Computed values

MgCd2ZnTe4 [I-4] by HSE06@PBE -> calculated VBM–CBM gap 1.81 eV
ordered Cd$_{0.5}$Zn$_{0.5}$ [P-6m2] by GGA-PBE -> bulk modulus B$_0$ 48 GPa
zincblende CuI by PBE+D3(BJ) -> average volume per atom 27.0 A^3/atom; vs measured: volume = 29.08 Å³/atom (diffraction)
Si$_2$TaZr [P2$_1$/m] by LAK -> near-Fermi-level density of states (DOS, window half-width ≈ 0.2 eV) 0.394 states/eV per atom
Sn3SiGe4 [P-43m], -0.8% biaxial strain in the (001) plane by PET-MAD-S 1.6 (machine-learned potential) -> elastic strain energy 0.943 meV atom⁻¹, average in-plane stress (σ$_{xx}$ + σ$_{yy}$)/2 (tensile > 0) -0.695 GPa
AgAuCu$_2$ [P3m1], +1.2% biaxial strain parallel to (10-10) by GGA-PBEsol -> near-Fermi-level density of states (DOS, window half-width ≈ 0.2 eV) 0.297 states/eV per atom, ⟨v$_F$⟩ 11.06 10⁵ m/s
ordered WSe$_{1.5}$Te$_{0.5}$ [P3m1], (0001) biaxial strain, ε$_∥$ = +2%, ε$_⊥$ = 0 by PET-OMat-S+D3(BJ) (machine-learned potential) -> elastic strain energy 10.86 meV atom⁻¹, average in-plane stress (σ$_{xx}$ + σ$_{yy}$)/2 (tensile > 0) 3.966 GPa
Au$_3$BiCu$_3$Sn$_5$ [P3m1] by PET-OMAD-S (machine-learned potential) -> single-crystal elastic constant C44 32.18 GPa, Poisson's ratio (Voigt–Reuss–Hill average) 0.353, longitudinal sound velocity v$_l$ (polycrystalline) 3.360 km/s, polycrystalline shear wave velocity 1.603 km/s, elastic Debye temperature θ$_D$ 195.3 K
LaO$_4$Ta [P-4m2] by GW (G0W0@PBE) -> calculated direct band gap 3.941 eV
HgIn2Se4 [I-4], +0.75% biaxial strain in the (001) plane by GGA-PBE -> calculated direct band gap 0.636 eV; vs measured: unstrained HgIn2Se4 (I-4): band gap = 1.45 eV
HfLi$_2$MoO$_6$ [C2], -1.6% biaxial strain parallel to (010) by PBE0@PBE -> calculated VBM–CBM gap 5.13 eV
MnO$_4$Si [P2$_1$3] by PBE+U -> enthalpy of formation -2.21 eV/atom
Cu$_2$Pt [C2/m], +2% biaxial strain parallel to (001) by GGA-PBE -> near-Fermi-level density of states (DOS, window half-width ≈ 0.2 eV) 0.441 states/eV per atom, elastic strain energy 7.533 meV atom⁻¹, average in-plane stress (σ$_{xx}$ + σ$_{yy}$)/2 (tensile > 0) 4.690 GPa
HfSe$_4$Sn [P2/m] by PBE+D3(BJ) -> avg. NN distance at the Sn site (6 neighbors) 2.736 Å
RuTa$_2$W [P4/mmm], uniaxially strained by +1.5% along [110] by GGA-PBEsol -> length of lattice vector a 3.187 Å, lattice parameter c 6.338 Å, mass density 16.69 g cm⁻³, mean distance to the closest neighbouring atom 2.733 Å, minimum distance from Ta to its nearest neighbors 2.732 Å, longest Ta bond length in the first coordination shell 2.778 Å
Hf$_3$Nb$_2$O$_{10}$ [I4/mmm] by MACE-MPA-0 (machine-learned potential) (remark: without LO-TO splitting) -> highest phonon wavenumber at q = 0 (without LO–TO splitting) 661 cm⁻¹
Fe$_2$NiPt [P2/m], -0.75% biaxial strain parallel to (001) by GGA-PBE -> near-Fermi-level density of states (DOS, window half-width ≈ 0.2 eV) 0.863 states/eV per atom, ⟨v$_F$⟩ 3.169 10⁵ m/s, spin polarization P close to the Fermi level -55.78 %, largest atomic spin magnetic moment 2.799 μ_B, elastic strain energy 1.824 meV atom⁻¹, average in-plane stress (σ$_{xx}$ + σ$_{yy}$)/2 (tensile > 0) -3.144 GPa
N$_8$Si$_5$Zr [Pm] by AM05 -> effective mass of electrons 1.09 m_0
ordered Ta$_{0.5}$Nb$_{0.5}$Si$_{0.5}$Ge$_{0.5}$ [Pmm2], at 1.5 GPa by GGA-PBEsol -> average volume per atom 16.0 A^3/atom
HgV2P4O14 [P-1] by GGA-PBE -> magnetic moment 0.11 μB/atom
C$_5$MoNb$_2$Ta$_2$ [Imm2] by BLYP -> calculated VBM–CBM gap 0.00 eV
TaRu3 [Pm-3m], on the lattice of TaCo3 by GGA-PBE -> mean distance to the closest neighbouring atom 2.569 Å, avg. NN distance at the Ru site (12 neighbors) 2.569 Å
AsSc [Fm-3m], lattice parameters set to HoAs values by GGA-PBEsol -> near-Fermi-level density of states (DOS, window half-width ≈ 0.2 eV) 0.139 states/eV per atom
β-N$_4$Si$_3$ [P6$_3$/m], at 10 GPa by WC -> calculated VBM–CBM gap 4.33 eV; vs measured: N4Si3 (amorphous) at ambient pressure: band gap = 5.0 eV (approximate value)